DFT results

Formula  Symmetry  Theory  ΔH$_{f}$ [eV atom⁻¹]  expt.
GaIr  No. 194  DFT (r2SCAN)  -0.23  GaIr (Pm-3m): formation enthalpy -0.4488 eV/atom (298 K, direct synthesis calorimetry)